DFT results

Calculations on cubic double perovskite Sr₂AlTaO₆ (uniaxially strained by +1% along [110]) with TPSSh yield a calculated band gap of 4.54 eV.

With HSE06+D3(BJ), we obtain for C₂H₈N₄O₃ (space group P2₁/c) (at p = 2 GPa) a calculated band gap of 6.89 eV.

Calculations on TaGe2 (space group Pnma) (+1.5% uniaxial strain along [100]) with r²SCAN+SOC yield a calculated band gap of 0.00 eV. In the lab, unstrained TaGe2 (C40, P6222) shows a band gap of 0 eV (a metal, no gap).

With HSE06+D3(BJ), we obtain for HfSn₂Se₆ (space group C2/m) a calculated band gap of 0.77 eV.

With r²SCAN+rVV10, we obtain for TiPtSi (space group P6̄2m) a calculated band gap of 0.00 eV.

Calculations on HfZrSnSe₆ (space group P312) with HSE06 yield a calculated band gap of 0.55 eV.

With HSE12, we obtain for Mn3Sn (space group Fm-3m) (remark: not the ground state) a calculated band gap of 0.00 eV. Experimentally, Mn3Sn (P63/mmc) has a band gap of 0 eV (a metal, no gap).

Calculations on a sheet of HfZrS2Te2 with HSEsol yield a calculated band gap of 0.00 eV.

Calculations on PbHg₄S₃Se₂ (space group Imm2) with LDA (remark: doubtful: the gap is so narrow that the bands may be crossed or inverted) yield a calculated band gap of 0.03 eV.

With HISS, we obtain for Fe₄PtPd₃ (space group P4/mmm) a calculated band gap of 0.00 eV.

Calculations on Ti3Pt3Si2Ge (space group P-6) with LDA (VWN) yield a calculated band gap of 0.00 eV.

With r2SCAN, we obtain for ZnTiO₃ (space group Pnma) (keeping the CdTiO₃ lattice) a calculated band gap of 2.67 eV. Experimentally, unstrained ZnTiO3 (R-3) has a band gap of 3.06 eV.

With B3LYP, we obtain for CdSe (space group R-3m) a calculated band gap of 1.88 eV. In experiments on CdSe (phase not stated), the band gap is 1.8 eV (bulk value).

Calculations on Ni3Si (space group Pm-3m) (+2.4% shear strain between [110] and [001]) with HSE06 yield a calculated band gap of 0.00 eV. Experimentally, unstrained Ni3Si (Pm-3m) has a band gap of 0 eV (metallic, no gap).

Calculations on PdS₂Br₆ (space group P1̄) with N12 yield a calculated band gap of 1.07 eV.

Calculations on trirutile-type MgTa₂O₆ (uniaxially strained by -1.5% along [110]) with DD-RSH-CAM yield a calculated band gap of 5.49 eV. Experimentally, unstrained MgTa2O6 (P42/mnm) has a band gap of 4.28 eV (absorption edge in optical transmission).

With PBE0, we obtain for InGa₇Se₅S₃ (space group P3m1) a calculated band gap of 2.57 eV.

Calculations on ZrSi2-type HfGe₂ (uniaxially strained by +3% along [100]) with r2SCAN yield a calculated band gap of 0.00 eV. As measured, unstrained HfGe2 (Cmcm) has a band gap of 0 eV (a metal, no gap).

With HSE06, we obtain for BaAl2TiO6 (space group R-3) a calculated band gap of 5.04 eV.

Calculations on HfZr₂Pt₂NiAl₃ (space group Amm2) with HSE06 yield a calculated band gap of 0.00 eV.

With PBE0-1/3, we obtain for Na2Mo2O7 (space group P-1) a calculated band gap of 6.41 eV.

Calculations on CdZn2Te3 (space group P3m1) with B1WC yield a calculated band gap of 1.77 eV.

With r²SCAN0, we obtain for Ag4Cl2IBr (space group Fmm2) a calculated band gap of 3.44 eV.

Calculations on CdSnAs₂ (space group Ama2) (-1.5% equibiaxial strain in (001)) with HSE06 (remark: doubtful) yield a calculated band gap of 0.28 eV. Measurements on unstrained CdSnAs2 (chalcopyrite, I-42d) find a band gap of 0.26 eV (298 K).

With r2SCAN, we obtain for Lu3O (space group R-3c) a calculated band gap of 0.00 eV.

Calculations on Cr2Ga2SeS5 (space group Cm) (spins alternating (001) planes) with HSEsol yield a calculated band gap of 2.02 eV.

With r²SCANh, we obtain for BaSeBr (space group Immm) (on the lattice of BaSBr) a calculated band gap of 2.60 eV.

Calculations on NbMoCN (space group P3m1) with r²SCAN+rVV10 yield a calculated band gap of 0.00 eV.

With WC, we obtain for ZrTaAg8 (space group Cmmm) a calculated band gap of 0.00 eV.

With r²SCAN+rVV10, we obtain for Sc₂Rh₄ZnAl (space group R3̄m) (keeping the Sc₂Rh₄ZnSn lattice) a calculated band gap of 0.00 eV.

With PBEsol, we obtain for Y₆FeSb₂ (space group P6̄2m) a calculated band gap of 0.00 eV.

Calculations on Cd3Zn2Te4Se (space group Cm) (at 3 GPa) with HSE06 yield a calculated band gap of 1.71 eV.